Simulation summary

r²SCAN gives Li6Pt2Cu (space group R-3m) a V/N of 13.3 Å^3/atom. In the lab, HoPdSn (Pnma) shows a volume of 21.37 Å³/atom (diffraction). r²SCAN gives HoPdSn (space group P-62m) a V/N of 21.3 Å^3/atom. r²SCAN gives Mn2Co4GaGe (space group R-3m) a V/N of 11.4 Å^3/atom. As measured, La2O3 (Ia-3) has a volume of 18.62 Å³/atom (diffraction). r²SCAN predicts that cubic La2O3 has a V/N of 18.4 Å^3/atom. r²SCAN+rVV10 gives CaY2O4 (space group Fd-3m) a V/N of 15.7 Å^3/atom. When VO2 (C2/m) is measured, the volume is 11.42 Å³/atom (diffraction). r²SCAN+U predicts that VO2(B) (space group C2/m) has a V/N of 11.4 Å^3/atom. r²SCAN predicts that AgMn31N32 (space group I4/mmm) has a V/N of 9.3 Å^3/atom. As measured, Cu2ZnSiS4 (Pmn21) has a volume of 18.26 Å³/atom (296 K, diffraction). r²SCAN+rVV10 gives Cu2ZnSiS4 (space group Pc) a V/N of 17.7 Å^3/atom. r²SCAN+rVV10 gives CaNi7C32O32 (space group R3) a V/N of 16.0 Å^3/atom. r²SCAN gives Mg32TiRh31Si32 (space group Cm) a V/N of 15.4 Å^3/atom. r²SCAN+rVV10 gives Na2PdF4 (space group P2_1/c) a V/N of 13.1 Å^3/atom. r²SCAN predicts that SmPd2Ga (space group Pnma) has a V/N of 18.7 Å^3/atom. r²SCAN predicts that HfFe (space group Pm-3m) has a V/N of 15.4 Å^3/atom. r²SCAN gives MnFe2Ga3 (space group Cmmm) (no spin) a V/N of 11.8 Å^3/atom. r²SCAN gives hexagonal LaCl3 (space group P63/m) a V/N of 27.0 Å^3/atom. r²SCAN gives RhPd2 (space group P-3m1) a V/N of 14.7 Å^3/atom. r²SCAN gives La8TiIr24Al15 (space group Cmm2) a V/N of 17.6 Å^3/atom. HSEsol gives Ag16Be8Si8Te31Se (space group P1) a V/N of 26.9 Å^3/atom. r²SCAN+rVV10 predicts that Li2RhCu (space group Pmmm) has a V/N of 12.4 Å^3/atom. r²SCAN predicts that ZrNbTc2 (space group Fm-3m) has a V/N of 16.7 Å^3/atom. In the lab, CaNiIn4 (Cmcm) shows a volume of 22.13 Å³/atom (diffraction). r²SCAN+rVV10 predicts that CaNiIn4 (space group Cmcm) has a V/N of 22.0 Å^3/atom. r²SCAN+rVV10 predicts that AgInGeSe4 (space group I-4) has a V/N of 25.9 Å^3/atom. r²SCAN+rVV10 predicts that La3Sc (space group Pm-3m) has a V/N of 33.0 Å^3/atom. r²SCAN+rVV10 gives Zr3Ga3Al (space group C2/m) a V/N of 18.4 Å^3/atom. r²SCAN+rVV10 predicts that Ba2Ag5Sn3 (space group Ibam) has a V/N of 25.8 Å^3/atom. optB88-vdW gives SnSb4Se4 (space group P-3m1) a V/N of 28.9 Å^3/atom. r²SCAN predicts that Ti4TaIr (space group P4/mmm) has a V/N of 16.4 Å^3/atom. Experimentally, RaF2 (Fm-3m) has a volume of 21.52 Å³/atom (diffraction). HSE06 predicts that fluorite-type RaF2 has a V/N of 21.9 Å^3/atom. Experimentally, CdIn2Te4 (I-4) has a volume of 34.10 Å³/atom (diffraction). r²SCAN+rVV10 gives defect chalcopyrite CdIn2Te4 a V/N of 35.3 Å^3/atom. rev-vdW-DF2 gives AsS2 (space group C2/m) a V/N of 21.4 Å^3/atom. r²SCAN gives MgZr4N5 (space group I4/m) a V/N of 11.8 Å^3/atom. Experimentally, LuCrO4 (I41/amd) has a volume of 12.76 Å³/atom (diffraction). r²SCAN+U gives scheelite-type LuCrO4 a V/N of 11.2 Å^3/atom.